According to hybrid DFT (HSE06), Ca2AgMg (#38) has an electronic density of states near the Fermi level (within about 0.2 eV) of 0.603 states/eV per atom, a mean Fermi speed of 5.925 10⁵ m/s, a G_Hill of 9.28 GPa, an E_VRH of 24.93 GPa, a νH of 0.343 and an aggregate compressional wave velocity VP of 3.672 km s⁻¹.

Experimentally, TaTe2 (C2/m) has a volume of 26.32 Å³/atom (diffraction). According to rev-vdW-DF2, 1T-TaTe2 (P-3m1) has an atomic volume of 28.0 A^3/atom.

According to MACE-MPA-0 (machine-learned potential), HfZrN2O (#107) has a compression modulus of 128 GPa.

At the DFT-PBEsol level, Ca2AuIn (P4/mmm) (remark: doubtful) shows a mean Fermi speed of 5.237 10⁵ m/s.